VPdNi (space group P-6m2) was studied in DFT-PBEsol, where its volume equals 12.6 Å³ per atom. AlP2 (space group P6/mmm) was studied in DFT (LDA), where its volume equals 15.1 Å³ per atom. Within EAM (force field), PdMoTa₄ (space group P4/mmm) is found to have a volume of 17.5 Å³ per atom. When NiP2 (C2/c) is measured, the volume is 14.50 Å³/atom (diffraction). NiP₂ (space group P2₁/c) was studied in DFT-PBEsol, where its volume equals 13.7 Å³ per atom. Within DFT-r2SCAN, Al₅TaTi₂ (space group I4/mmm) is found to have a volume of 15.8 Å³ per atom. Within MACE-MPA-0 (machine-learned potential), B₂Se₃ (space group Cmc2₁) is found to have a volume of 18.4 Å³ per atom. Pt₃ZrS₄Se₄ (space group P3m1) was studied in r2SCAN+D3(BJ), where its volume equals 21.3 Å³ per atom. Al₃InP₃As (space group Amm2) (P = 1 GPa) was studied in GFN1-xTB (tight binding), where its volume equals 22.3 Å³ per atom. Pt₃Pd₂NiSb₆ (space group R3̄) was studied in DFT-PBEsol, where its volume equals 19.9 Å³ per atom. MoZn6 (space group Fm-3m) was studied in TM, where its volume equals 15.5 Å³ per atom. HgMnSr₂O₂Se₂ (space group Cm) was studied in r2SCAN+rVV10, where its volume equals 22.0 Å³ per atom. Within MACE-MPA-0+D3(BJ) (machine-learned potential), SrAl2S4 (space group I422) is found to have a volume of 22.8 Å³ per atom. Within DFT-HSE06, Al4BNAs4 (space group R3m) is found to have a volume of 18.3 Å³ per atom. When AlYO3 (P63/mmc) at ambient pressure is measured, the volume is 12.34 Å³/atom (diffraction). AlYO₃ perovskite (P = 9 GPa) was studied in PET-OMat-S (machine-learned potential), where its volume equals 10.0 Å³ per atom. Al₂In₅P₄As₃ (space group R3m) was studied in PET-OMAD-S+D3(BJ) (machine-learned potential), where its volume equals 24.3 Å³ per atom. Ti₂MgO₄ (space group Cmcm) was studied in MACE-MPA-0 (machine-learned potential), where its volume equals 10.1 Å³ per atom. GaAl2As3 (space group I-4m2) (-1.2% biaxial strain in the (110) plane) was studied in PET-OMAD-S (machine-learned potential), where its volume equals 22.6 Å³ per atom. InHgZrHf (space group I4/mmm) (P = 15 GPa) was studied in r2SCAN+SOC, where its volume equals 19.0 Å³ per atom. Within LDA+U, AgCuAl2O4 (space group P-6m2) (-1.2% biaxial strain in the (0001) plane) is found to have a volume of 9.9 Å³ per atom. Within optB88-vdW, PtRuW₂ (space group I4/mmm) is found to have a volume of 15.3 Å³ per atom. Within DFT-HSE06, Cd2Hg2ZnSe5 (space group Cm) (+1.5% biaxial strain in the (001) plane) is found to have a volume of 28.2 Å³ per atom. Within DFT-PBEsol, GaMg₃ (space group Pm3̄m) is found to have a volume of 20.1 Å³ per atom. LiAuCa (space group Imm2) (P = 3 GPa) was studied in DFT-r2SCAN, where its volume equals 20.6 Å³ per atom. PbZrLa (space group P4/nmm) was studied in DFT-PBEsol, where its volume equals 28.7 Å³ per atom. HgAg₂Br₂I₂ (space group P1) (biaxially strained by -0.75% in the (010) plane) was studied in PET-OMat-S (machine-learned potential), where its volume equals 37.0 Å³ per atom. Within DFT-r2SCAN, In₂NaKBr₄ (space group P2/m) is found to have a volume of 34.0 Å³ per atom. Within HISS, SnCd₃S₃Se (space group R3m) is found to have a volume of 21.8 Å³ per atom. Within HISS, HfMoGe (space group Pnma) (+4.5% biaxial strain in the (100) plane) is found to have a volume of 17.8 Å³ per atom. W₂GeSi₃ (space group P4/mmm) was studied in BEEF-vdW, where its volume equals 14.1 Å³ per atom. Measurements on Pd3V (I4/mmm) find a volume of 14.34 Å³/atom (diffraction). Within vdW-DF3-opt2, Pd₃V (space group P4/mmm) is found to have a volume of 14.4 Å³ per atom. InY₅ (space group P4/mmm) was studied in SevenNet-0 (machine-learned potential), where its volume equals 30.9 Å³ per atom. Within PET-MAD-S 1.6+D3(BJ) (machine-learned potential), BaSiClF₅ (space group I4mm) is found to have a volume of 21.3 Å³ per atom.